DFT results

| compound | space group | system | functional | remark | result | measured |
|---|---|---|---|---|---|---|
| trigonal InGeTe₃ | P3̄1m | (0001) in-plane biaxial strain of +1% | rev-vdW-DF2 | - | strain energy Es 1.517 meV per atom; average in-plane stress (tensile positive) 0.778 GPa | - |
| triclinic AlBrI₂ | P1̄ | - | BEEF-vdW | - | cell volume per atom 46 Å³ per atom | - |
| CaF2-type iron disilicide | - | (111) in-plane biaxial strain of +0.5% | DFT-HSE06 | - | electronic density of states near the Fermi level (within about 0.2 eV) 0.601 states/eV per atom; average vF 6.717 10⁵ m/s | - |
| tetragonal W₂Ta₃Ni | P4/mmm | [001], [100] shear strain component = +2.25% | DFT-PBEsol | - | electronic density of states near the Fermi level (within about 0.2 eV) 0.930 states/eV per atom; strain energy Es 1.976 meV per atom; shearing stress (τ) 1.780 GPa | - |
| rhombohedral CoSnF₆ | R3̄ | - | DFT-r2SCAN | - | total magnetic moment per atom 0.4 μB per atom | - |
| BaMg2LaNi | P4/mmm | - | AM05 | - | E_form -0.1 eV/atom | - |
| triclinic C₂₂H₁₂S₄ | P1̄ | - | DFT (LDA) | doubtful: the cell isn't fully relaxed | cell volume per atom 10 Å³ per atom | volume = 10.92 Å³/atom (93 K, diffraction) |
| monoclinic HfSnS₄ | C2/m | (100) in-plane biaxial strain of -1.5% | rev-vdW-DF2 | - | electronic density of states near the Fermi level (within about 0.2 eV) 0.089 states/eV per atom; strain energy Es 4.744 meV per atom; average in-plane stress (tensile positive) -2.228 GPa | - |
| cubic VPt₇ | Fm3̄m | 8 GPa | DFT-PBEsol | - | cell volume per atom 14 Å³ per atom | - |
| monoclinic Ti₂WAl₂ | C2/m | 10 GPa | EAM (force field) | doubtful: it relaxed to a cell whose proportions differ from the given one's by over 8% | cell volume per atom 16 Å³ per atom | - |
| cubic IrPd₃ | Pm3̄m | - | PBEsol+DMFT | - | highest long-lived on-site d-electron moment in the paramagnetic (PM) phase 0.046 μB; highest instantaneous on-site magnetic moment of the d electrons 0.765 μB; quasiparticle mass enhancement factor m*/mb 1.056 | - |
| cubic NiSi₂ (nickel disilicide) | Fm3̄m | (001) in-plane biaxial strain of -1.5% | DFT-r2SCAN | - | electronic density of states near the Fermi level (within about 0.2 eV) 0.269 states/eV per atom; average vF 6.666 10⁵ m/s; average in-plane stress (tensile positive) -2.130 GPa | - |